First-principles data

Q: What does DFT-PBE give for Na4NCl (space group P-6m2) (remark: doubtful)?
A: The lattice constant c is 8.013 Å.

Task: estimate the r²SCAN+SOC result for a sheet of W2Se3Te (+1.6% biaxial strain in its plane).
Answer: hole mass (harmonic mean over directions) 0.305 m_e, energy relative to the unstrained cell 6.886 meV/atom and mean in-plane stress, positive in tension 2.099 N/m

Task: estimate the rev-vdW-DF2 result for PbBr2 (space group Cmce) (remark: doubtful: a label or description may not fit the structure that was computed).
Answer: longest distance from Pb to its first shell of neighbours 3.060 Å

As measured, AlN (F-43m) has a highest zone-centre phonon of 646 cm⁻¹ (film, infrared spectroscopic ellipsometry).
Q: What does DFT-PBE give for 2H-AlN (remark: without LO-TO splitting)?
A: The highest zone-center phonon frequency is 708 cm-1.

Q: What does PBE0@PBE give for rhombohedral BiAlO3 (space group R3c) (+2% biaxial strain in the (0001) plane)?
A: The calculated band gap is 4.86 eV.

Q: What does PET-OMat-S (machine-learned potential) give for Ga2AlSb2As (space group P3m1)?
A: The bulk modulus is 50 GPa.

Q: What does revPBE+D3 give for Mg2SnGeO6 (space group R3) (+2% uniaxial deformation along [11-20]) (remark: doubtful)?
A: The hole mass (harmonic mean over directions) is 1.957 m_e.

Q: What does DFT (r2SCAN) give for Y2ScAlN4 (space group P2/m)?
A: The shear modulus (Hill average) is 115.6 GPa, the Young's modulus (Hill average) is 288.3 GPa, the Poisson's ratio (Hill average) is 0.246, the longitudinal speed of sound in a polycrystal is 8.162 km/s and the transverse speed of sound in a polycrystal is 4.734 km/s.